CSe2 (carbon diselenide) (No. 60), at 3 GPa by HSE06+D3 -> ρ 3.863 g/cm³, mean nearest-neighbour distance 1.683 angstrom, minimum nearest-neighbour distance for C 1.683 angstrom
Pb5Ge3O8 (No. 107) by DFT (r2SCAN) -> ρ 8.071 g/cm³, mean nearest-neighbour distance 2.116 angstrom, lattice parameter a 7.621 angstrom, c 9.792 angstrom, average nearest-neighbor distance at the 4-coordinate Ge site 2.056 angstrom
GeV2C2Sn (No. 119) by DFT (r2SCAN) -> ρ 5.381 g/cm³, mean nearest-neighbour distance 2.102 angstrom, lattice parameter a 3.348 angstrom, c 17.46 angstrom, average nearest-neighbor distance at the 2-coordinate V site 1.968 angstrom
TlSbSeTe (No. 160) by hybrid DFT (HSE06) -> ρ 7.029 g/cm³, mean nearest-neighbour distance 3.017 angstrom, lattice parameter a 4.299 angstrom, c 23.59 angstrom, average nearest-neighbor distance at the 6-coordinate Tl site 3.378 angstrom
CrN (chromium nitride) (No. 139) by DFT (PBEsol) -> ρ 6.492 g/cm³, mean nearest-neighbour distance 2.030 angstrom, lattice parameter a 2.884 angstrom, c 4.059 angstrom, average nearest-neighbor distance at the 6-coordinate Cr site 2.036 angstrom [measured: CrN (fcc, Fm-3m): density = 6.12 g/cm³]
CdO (cadmium oxide) (No. 225), under biaxial strain of +2% in the (001) plane by DFT (r2SCAN) -> ρ 8.021 g/cm³, mean nearest-neighbour distance 2.308 angstrom, shortest O–neighbor distance in the first coordination shell 2.308 angstrom, longest O bond length in the first coordination shell 2.400 angstrom, lattice strain Δd/d_0 of the (001) planes -1.923 % [measured: unstrained CdO (rock-salt, Fm-3m): density = 8.2 g/cm³]
MnCrW (No. 74) by DFT (r2SCAN) -> ρ 12.87 g/cm³, mean nearest-neighbour distance 2.482 angstrom, lattice parameter a 4.685 angstrom, unit-cell parameter b 4.809 angstrom, c 6.659 angstrom, average nearest-neighbor distance at the 6-coordinate Mn site 2.378 angstrom
HfCaN2 (No. 141) by DFT (r2SCAN) -> ρ 7.959 g/cm³, mean nearest-neighbour distance 2.214 angstrom, lattice parameter a 4.654 angstrom, c 9.499 angstrom, average nearest-neighbor distance at the 4-coordinate Ca site 2.336 angstrom
CdInZr4C2 (No. 187) by DFT (r2SCAN) -> ρ 6.944 g/cm³, mean nearest-neighbour distance 2.524 angstrom, lattice parameter a 3.349 angstrom, c 15.17 angstrom, average nearest-neighbor distance at the 12-coordinate In site 3.265 angstrom
Re3Si (Fm-3m) by DFT (r2SCAN) -> ρ 17.36 g/cm³, mean nearest-neighbour distance 2.632 angstrom, lattice parameter a 6.077 angstrom, average nearest-neighbor distance at the 8-coordinate Re site 2.632 angstrom
Ga4AuAg2 (No. 12) by DFT (PBEsol) -> ρ 9.268 g/cm³, mean nearest-neighbour distance 2.634 angstrom, lattice parameter a 8.060 angstrom, unit-cell parameter b 3.232 angstrom, c 9.872 angstrom, β (conventional cell) 105.5 deg
AgAlSe2 (silver aluminum selenide) (No. 72) by DFT (r2SCAN) -> ρ 4.926 g/cm³, mean nearest-neighbour distance 2.505 angstrom, lattice parameter a 6.234 angstrom, unit-cell parameter b 10.61 angstrom, c 5.968 angstrom, average nearest-neighbor distance at the 4-coordinate Al site 2.412 angstrom [measured: AgAlSe2 (chalcopyrite, I-42d): density = 5.07 g/cm³ (X-ray)]
Cu3AgMo2Ta2 (No. 99) by DFT (r2SCAN) -> ρ 11.64 g/cm³, mean nearest-neighbour distance 2.648 angstrom, lattice parameter a 3.267 angstrom, c 11.39 angstrom, average distance from the Ta site to its first coordination shell 2.855 angstrom
B2 ruthenium aluminide (No. 221), under biaxial strain of +0.8% in the (110) plane by DFT (r2SCAN) -> ρ 7.934 g/cm³, mean nearest-neighbour distance 2.580 angstrom, shortest Ru–neighbor distance in the first coordination shell 2.580 angstrom, longest Ru bond length in the first coordination shell 2.603 angstrom, lattice strain Δd/d_0 of the (110) planes -0.547 % [measured: unstrained RuAl (B2, Pm-3m): density = 7.95 g/cm³]
Al5RhCo4 (No. 123) by DFT (r2SCAN) -> ρ 6.748 g/cm³, mean nearest-neighbour distance 2.463 angstrom, lattice parameter a 2.859 angstrom, c 14.26 angstrom, average nearest-neighbor distance at the 12-coordinate Rh site 2.651 angstrom
Ga (Pa-3) by DFT (PBEsol) -> ρ 6.397 g/cm³, mean nearest-neighbour distance 2.796 angstrom, lattice parameter a 5.251 angstrom, average nearest-neighbor distance at the 7-coordinate Ga site 2.808 angstrom [measured: Ga (face-centred orthorhombic, Cmce): density = 5.91 g/cm³ (293 K)]
Au5TiAs (No. 123) by DFT (r2SCAN) -> ρ 14.12 g/cm³, mean nearest-neighbour distance 2.793 angstrom, lattice parameter a 4.121 angstrom, c 7.672 angstrom, average distance from the Au site to its first coordination shell 2.869 angstrom
SnSr2 (No. 62) by DFT (r2SCAN) -> ρ 4.245 g/cm³, mean nearest-neighbour distance 3.383 angstrom, lattice parameter a 8.462 angstrom, unit-cell parameter b 5.381 angstrom, c 10.10 angstrom, average nearest-neighbor distance at the 9-coordinate Sn site 3.564 angstrom [measured: density = 4.29 g/cm³ (NiSiTi type, X-ray diffraction), a = 8.401, b = 5.378, c = 10.078 Å (diffraction, on the paper's own axes)]
Rh2Rb3CsSb4 (No. 38) by DFT (r2SCAN) -> ρ 4.991 g/cm³, mean nearest-neighbour distance 3.044 angstrom, lattice parameter a 6.218 angstrom, unit-cell parameter b 7.561 angstrom, c 15.32 angstrom, average nearest-neighbor distance at the 4-coordinate Rh site 2.638 angstrom
Sn5Ga3 (No. 47) by DFT (r2SCAN) -> ρ 6.958 g/cm³, mean nearest-neighbour distance 3.095 angstrom, lattice parameter a 3.949 angstrom, unit-cell parameter b 4.941 angstrom, c 9.818 angstrom, average nearest-neighbor distance at the 12-coordinate Ga site 3.249 angstrom
KNiAu3C6N6 (P312) by DFT (r2SCAN) -> ρ 4.574 g/cm³, mean nearest-neighbour distance 1.464 angstrom
RhBaO6Br (No. 149) by DFT (r2SCAN) -> ρ 5.271 g/cm³, lattice parameter a 5.111 angstrom, c 5.794 angstrom
Y3GaN4 (No. 44) by DFT (r2SCAN) -> ρ 5.106 g/cm³, mean nearest-neighbour distance 2.136 angstrom, lattice parameter a 3.736 angstrom, unit-cell parameter b 10.04 angstrom, c 6.807 angstrom, average nearest-neighbor distance at the 5-coordinate Y site 2.347 angstrom
Al5Ag2 (No. 12) by DFT (PBEsol) -> ρ 5.124 g/cm³, mean nearest-neighbour distance 2.783 angstrom, lattice parameter a 5.029 angstrom, unit-cell parameter b 2.887 angstrom, c 15.74 angstrom, β (conventional cell) 96.00 deg
BiFePb2O6 (No. 225) by DFT (r2SCAN) -> ρ 9.515 g/cm³, lattice parameter a 8.149 angstrom, average nearest-neighbor distance at the 12-coordinate Pb site 2.882 angstrom
CoPtO3 (Cmmm) by DFT (r2SCAN) -> ρ 9.421 g/cm³, mean nearest-neighbour distance 1.936 angstrom, lattice parameter a 6.863 angstrom, unit-cell parameter b 9.797 angstrom, c 3.167 angstrom, average nearest-neighbor distance at the 4-coordinate Co site 1.967 angstrom
Rb2ZnCdAs2 (P-4m2) by hybrid DFT (HSE06) -> ρ 4.882 g/cm³, mean nearest-neighbour distance 2.976 angstrom, lattice parameter a 4.522 angstrom, c 8.295 angstrom, average nearest-neighbor distance at the 18-coordinate Rb site 3.957 angstrom
MgGeAl2In2Se8 (No. 8) by DFT (r2SCAN) -> ρ 4.920 g/cm³, mean nearest-neighbour distance 2.531 angstrom, lattice parameter a 13.40 angstrom, unit-cell parameter b 7.878 angstrom, c 7.833 angstrom, β (conventional cell) 124.3 deg
Al4Ru5Nb (No. 123) by DFT (r2SCAN) -> ρ 8.466 g/cm³, mean nearest-neighbour distance 2.604 angstrom, lattice parameter a 3.045 angstrom, c 14.94 angstrom, average nearest-neighbor distance at the 8-coordinate Nb site 2.654 angstrom
CaTiS3 (calcium titanium sulfide) (No. 221) by DFT (r2SCAN) -> ρ 2.890 g/cm³, mean nearest-neighbour distance 2.561 angstrom, lattice parameter a 4.730 angstrom, average nearest-neighbor distance at the 2-coordinate S site 2.365 angstrom
FeCaLiO3 (No. 5) by DFT (r2SCAN) -> ρ 3.755 g/cm³, mean nearest-neighbour distance 2.028 angstrom, lattice parameter a 5.225 angstrom, unit-cell parameter b 10.20 angstrom, c 3.126 angstrom, β (conventional cell) 126.7 deg
PbHgCu2S3Se (No. 1), P1-type order, 67% pairs of dissimilar atoms by DFT (r2SCAN) -> ρ 6.411 g/cm³, mean nearest-neighbour distance 2.375 angstrom